Ta2MoB6 (space group R-3m) / PET-OMAD-S (machine-learned potential) / V/N: 8.9 Å³/atom
Ru2CuNi (space group P3m1) / GGA-PBE / E_form: 0.11 eV atom⁻¹
ScGaAlN3 (space group P3m1), using the ScInAlN3 cell parameters / r²SCAN / hole effective mass (harmonic mean over directions): 0.677 mₑ
Na3Sc2InS6 (space group C2/m) / GGA-PBEsol / computed band gap E_g: 1.61 eV
Al3PAs2 (space group I-4m2) / PET-OMAD-S (machine-learned potential) / V/N: 22.0 Å³/atom
GaAs, biaxially strained by -3% in the (111) plane / MS2 / V/N: 21.5 Å³/atom; vs experimental value: unstrained GaAs (F-43m): volume 22.59 Å³/atom (diffraction)
Cu / GGA-PBEsol / cell parameter a: 3.568 Å / crystallographic density D_x: 9.296 g/cm3 / ⟨d_NN⟩: 2.523 Å; vs experimental value: a = 3.61 Å (fcc, 298 K), density 8.9 g/cm³ (fcc)
InGaAlAs3 (space group Imm2) / GGA-PBE (remark: doubtful: the gap is so narrow that the bands may be inverted) / hole effective mass (harmonic mean over directions): 0.058 mₑ
3C-SiC, +2.4% [110] uniaxial strain / GGA-PBEsol (remark: without LO-TO splitting) / highest-frequency Γ mode without LO–TO splitting: 788 cm-1; vs experimental value: unstrained SiC (3C (zinc blende), F-43m): highest zone-centre phonon 797.5 cm⁻¹ (292 K, FTIR reflectance)
NaCl-type BaTe / PET-OMAD-S (machine-learned potential) / bulk modulus K: 30 GPa; vs experimental value: bulk modulus 29.4 GPa
AlB2-type TiB2, biaxially strained by +2% in the (0001) plane / GGA-PBEsol / strain perpendicular to the (0001) plane: -0.908 %
rock-salt RbF, under an applied pressure of 3 GPa / GGA-PBEsol / bulk modulus K: 44 GPa; vs experimental value: RbF (Fm-3m) at ambient pressure: bulk modulus 27.33 GPa (298 K, adiabatic)
inverse perovskite K3AuO / MACE-MPA-0 (machine-learned potential) / V/N: 29.3 Å³/atom; vs experimental value: volume 28.78 Å³/atom (diffraction)
matlockite-type BaFCl (space group P4/nmm), under an applied pressure of 1.5 GPa / PET-OMAD-S (machine-learned potential) (remark: without LO-TO splitting) / highest-frequency Γ mode without LO–TO splitting: 286 cm-1
O3-NaScO2, under an applied pressure of 2 GPa / GGA-PBEsol / cell parameter a: 3.128 Å / c lattice constant: 16.05 Å / crystallographic density D_x: 3.661 g/cm3 / ⟨d_NN⟩: 2.184 Å / shortest center-to-vertex distance in the Na coordination polyhedron: 2.398 Å / maximum distance from Na to its first-shell neighbors: 2.398 Å; vs experimental value: NaScO2 (R-3m) at ambient pressure: a = 3.166, c = 16.27 Å (diffraction)
Si2GeSn (space group Fmm2) / GGA-PBEsol / bulk modulus K: 65 GPa
zinc-blende CdTe (space group F-43m) / GGA-PBEsol / V/N: 34.2 Å³/atom; vs experimental value: volume 34.01 Å³/atom (diffraction)
WAs2 (space group C2/m) / LDA / V/N: 16.4 Å³/atom
rock-salt ZrN (space group Fm-3m) / PW91 / electronic density of states near the Fermi level (within about 0.2 eV): 0.340 states/eV per atom / mean magnitude of the group velocity on the Fermi surface: 10.08 10⁵ m/s
LiGaSe2 (space group I-42d) / LDA / computed band gap E_g: 2.13 eV; vs experimental value: band gap 3.4 eV (powder, optical band gap)
LiIS3 (space group P63) / GGA-PBEsol / V/N: 33.3 Å³/atom
calcite (CaCO3), under an applied pressure of 10 GPa / r²SCAN / cell parameter a: 4.956 Å / c lattice constant: 15.72 Å / crystallographic density D_x: 2.982 g/cm3 / ⟨d_NN⟩: 1.482 Å / shortest center-to-vertex distance in the Ca coordination polyhedron: 2.278 Å / maximum distance from Ca to its first-shell neighbors: 2.278 Å; vs experimental value: CaCO3 (calcite, R-3c) at ambient pressure: a = 4.996, c = 17.086 Å (powder, precipitated at 50 C, no additive, XRD); CaCO3 (trigonal (marble), R-3c) at ambient pressure: density 2.71 g/cm³
CaF2 (space group Fm-3m), +1.5% [001] uniaxial strain / PBE+D3 / V/N: 13.9 Å³/atom; vs experimental value: unstrained CaF2 (Fm-3m): volume 13.59 Å³/atom (diffraction)
CsCl-type TiRu / r²SCAN / electronic density of states near the Fermi level (within about 0.2 eV): 0.240 states/eV per atom / mean magnitude of the group velocity on the Fermi surface: 6.698 10⁵ m/s / ħω_p (directional average): 4.712 eV / ρ_0λ averaged over transport directions: 16.52 10⁻¹⁶ Ω m²
TiMo2Pt (space group P42/mmc) / EAM (force field) / V/N: 16.4 Å³/atom
α-Sn (space group Fd-3m), +2% axial strain along [111] at fixed cross-section / r²SCAN / electronic density of states near the Fermi level (within about 0.2 eV): 0.041 states/eV per atom / elastic strain energy: 3.697 meV per atom / uniaxial stress (tension positive): 1.602 GPa
beta-Li3N, -3% [1-100] uniaxial strain / GGA-PBEsol / polycrystalline longitudinal elastic wave velocity v_l: 8.978 km s⁻¹ / isotropic aggregate V_S: 5.391 km s⁻¹ / Θ_D (elastic): 877.7 K; vs experimental value: unstrained Li3N (alpha, hexagonal, P6/mmm): Debye temperature 670 K (single crystal, calorimetric, heat-pulse relaxation calorimetry)
ZnSe / revPBE / electron effective mass m*: 0.11 mₑ; vs experimental value: electron mass 0.16 m_e (298 K, density-of-states)
TiAl3-type InPd3 / GGA-PBEsol / electronic density of states near the Fermi level (within about 0.2 eV): 0.425 states/eV per atom / mean magnitude of the group velocity on the Fermi surface: 6.185 10⁵ m/s / ħω_p (directional average): 5.683 eV / free-carrier plasma energy in the ab plane: 5.346 eV / bare c-axis plasma frequency ω_p,c: 6.304 eV / ρ_0λ averaged over transport directions: 11.21 10⁻¹⁶ Ω m²
B2 CoGa (space group Pm-3m) / MACE-MPA-0 (machine-learned potential) / V/N: 12.0 Å³/atom; vs experimental value: volume 11.98 Å³/atom (diffraction)
rock-salt CaS (space group Fm-3m), under an applied pressure of 4 GPa / GGA-PBE / electron effective mass m*: 0.40 mₑ
hexagonal La2O3 (space group P-3m1), -3.6% axial strain along [0001] at fixed cross-section / LDA / electron effective mass m*: 1.20 mₑ